[DFT-PBEsol] Cu3Pt2Co (P3m1, #156): volume = 12.7 Å³/atom
[DFT-PBE] CrMoNi6 (P21/m), 2 + 2 superlattice (remark: not the ground state): formation energy = -0.05 eV/atom
[PBE+D3(BJ)] tungsten disulfide (P6_3/mmc, #194): volume = 17.4 Å³/atom; vs experiment: volume = 17.68 Å³/atom (diffraction)
[r2SCAN+D3(BJ)] titanium diselenide, freestanding sheet (remark: doubtful): work function = 5.40 eV
[PBE+D3(BJ)] tantalum disulfide, freestanding sheet, 180°-twisted bilayer with S in the hollow position: work function = 5.95 eV
[DFT-PBEsol] PtNiPdFe (P4/mmm, #123), m/n superlattice, m = 2, n = 2: density of states within about 0.4 eV of the Fermi level = 0.999 states/eV per atom, spin polarisation near the Fermi level = -54.74 %, largest spin moment on one atom = 3.134 μB
[DFT-PBEsol] CoPtSi2 (P4mm): formation energy = -0.57 eV/atom
[SevenNet-0 (machine-learned potential)] ZnHgSTe (P3m1, #156): elastic constant C44 = 11.49 GPa, highest zone-centre vibration of the computed cell = 239.3 cm⁻¹
[PBE+D3(BJ)] platinum diselenide, freestanding sheet, parallel-stacked bilayer, Se on top of Pt: lattice constant a = 3.707 Å, mean distance to the nearest neighbour = 2.516 Å, height between the outermost atoms = 8.223 Å, spacing of the two layers' centres = 5.573 Å
[DFT-r2SCAN] NiCoSi2Ge2 (R3m, #160), m/n superlattice, m = 2, n = 2: volume = 13.8 Å³/atom
[DFT-PBE] Fe2Pd (I4/mmm, #139): density = 9.111 g/cm³, mean distance to the nearest neighbour = 2.617 Å, lattice constant a = 2.646 Å, lattice constant c = 11.36 Å, mean distance from Pd to its 14 nearest neighbours = 2.828 Å
[PBE+D3(BJ)] WSeS (R3m), 1 + 1 superlattice: density = 8.821 g/cm³, mean distance to the nearest neighbour = 2.452 Å, lattice constant a = 3.220 Å, lattice constant c = 18.55 Å, mean distance from S to its 3 nearest neighbours = 2.412 Å, mean distance from Se to its 3 nearest neighbours = 2.533 Å
[rev-vdW-DF2] BiSnSbTe4, freestanding sheet, bilayer, parallel stacking, Te above subsurface Te (remark: doubtful): ionization energy = 4.96 eV
[DFT-r2SCAN] α-ThSi2-type lanthanum disilicide: volume = 21.8 Å³/atom
[WC] MoTiSiGe (P3m1, #156), m/n superlattice, m = 1, n = 1: formation energy = -0.36 eV/atom
[LAK] hcp lithium (P6_3/mmc, #194): volume = 21.0 Å³/atom; vs experiment: volume = 21.34 Å³/atom (78 K, diffraction)
[DFT-PBE] NiRuSi2 (Pmn2_1, #31): density = 6.894 g/cm³, mean distance to the nearest neighbour = 2.353 Å, lattice constant a = 3.049 Å, lattice constant b = 5.463 Å, lattice constant c = 6.245 Å, mean distance from Ru to its 10 nearest neighbours = 2.596 Å
[optB88-vdW] Sn2Ni7Si2 (P3m1, #156), m/n superlattice, m = 2, n = 2 (remark: doubtful: it includes the strain energy of another functional's geometry): formation energy = -0.18 eV/atom
[SevenNet-0 (machine-learned potential)] MoTa2 (Fmmm, #69): volume = 17.4 Å³/atom
[PBE+D3(BJ)] indium monosulfide, freestanding sheet, two monolayers stacked with a 180° twist, sulfur above indium: binding energy of the two layers = 0.287 J/m²
[DFT (LDA)] Co2FeMn (Immm, #71): net magnetic moment = 2.04 μB/atom
[PBE+D3(BJ)] WMoSe2S2 (P-6m2), 4 + 4 superlattice: elastic constant C33 = 68.58 GPa, elastic constant C44 = 21.91 GPa, Poisson's ratio (Hill average) = 0.203
[MACE-MPA-0 (machine-learned potential)] GaInCu2O4 (P-3m1, #164), m/n superlattice, m = 1, n = 1: volume = 12.9 Å³/atom
[PET-OMAD-S (machine-learned potential)] ordered Ba0.5Sr0.5Al4 (P4/mmm, #123), m/n superlattice, m = 1, n = 1: bulk modulus = 51 GPa
[DFT-r2SCAN] ordered Mo0.5W0.5B4 (Pmmn, #59), m/n superlattice, m = 2, n = 2: formation energy = -0.15 eV/atom
[DFT-r2SCAN] FeScBi2O6 (R3, #146), m/n superlattice, m = 1, n = 1 (remark: doubtful: it includes the strain energy of another functional's geometry): formation energy = -2.02 eV/atom
[DFT-r2SCAN] WCs2Br3Cl3 (R3m, #160), m/n superlattice, m = 1, n = 1: volume = 32.8 Å³/atom
[optB88-vdW] MnCdO2 (P3m1, #156) (remark: not the ground state): net magnetic moment = 1.21 μB/atom
[PW91] Pd4BiAs2PBr4 (P1), 1 + 1 superlattice: density of states within about 0.4 eV of the Fermi level = 0.370 states/eV per atom
[DFT-r2SCAN] PtSnSSeTe2 (P3m1, #156), m/n superlattice, m = 1, n = 1: density of states within about 0.4 eV of the Fermi level = 0.339 states/eV per atom
[LAK] InGaSeTe, sheet, two layers, turned 180°, Se over Te: theoretical smallest direct gap = 0.631 eV
[DFT-PBEsol] GaAlIn2As2P2 (Pmm2, #25), m/n superlattice, m = 1, n = 1: mean distance from Ga to its 4 nearest neighbours = 2.432 Å